DFT results

Formula	Space group	System	Theory	Remark	Atomic volume [A^3/atom]	experiment
Ir₃Ge	No. 221	-	rVV10	-	15.1	-
B₄PAsSb₂	No. 25	-	PBEsol	-	15.1	-
SnMn₂ZnO₆	No. 146	ferromagnetic	r2SCAN	-	10.8	-
RhV₅Si₂	No. 115	-	PBEsol	-	12.6	-
BiSeI	P21/m	-	LDA	-	33.2	BiSeI (Pnma): volume 32.34 Å³/atom (293 K, diffraction)
PbZnPt₃Sb	No. 11	-	r2SCAN	-	19.7	-
B₂PSb	No. 26	-	r2SCAN	-	14.6	-
Bi₄Sb₂Se₉	No. 8	-	r2SCAN+D3(BJ)	-	28.4	-
ZnPt₅Co₄	No. 123	-	r2SCAN	-	13.5	-
VMnAl2	P4/mmm	-	LDA	-	12.9	-
TiGe₂	No. 62	-	PBEsol	-	16.0	TiGe2 (Fddd): volume 15.97 Å³/atom (diffraction)
Au₂MgF₁₂	No. 115	-	LDA	-	13.9	-
MgCdSeTe	R3m	-	PBEsol	-	30.2	-
akimotoite (MgSiO3)	R-3	-	PBEsol	-	8.8	volume 8.75 Å³/atom (diffraction)
ZnCuO₂	No. 156	uniaxially strained by -1% along [1-100]	PBEsol	-	11.5	-
Ga₅PtRu₄	No. 123	-	r2SCAN+SOC	-	13.7	-
Ga₂AlIn₅PAs₇	No. 6	-1.5% equibiaxial strain in (100)	PBEsol	-	25.2	-
CdZnGeSe4	I-4	-1.5% biaxial strain in the (001) plane	MACE-MPA-0 (machine-learned potential)	-	26.4	-
NiAl4	I4/m	-	HSE06	-	14.5	-
TlSc₃O	No. 221	-	MACE-MPA-0 (machine-learned potential)	-	18.0	-
CrCaF₆	No. 148	-	HISS	doubtful: it relaxed to a cell whose proportions differ from the given one's by over 8%	16.6	volume 14.54 Å³/atom (diffraction)
BaLaBS4	C2/m	-	PBEsol	-	23.5	-
H₂FeO₂	No. 12	-	rev-vdW-DF2	not the ground state	8.2	H2FeO2 (Cmcm): volume 7.45 Å³/atom (diffraction)
In3Ga4AlP8	Pm	-	PET-OMAD-S (machine-learned potential)	-	22.1	-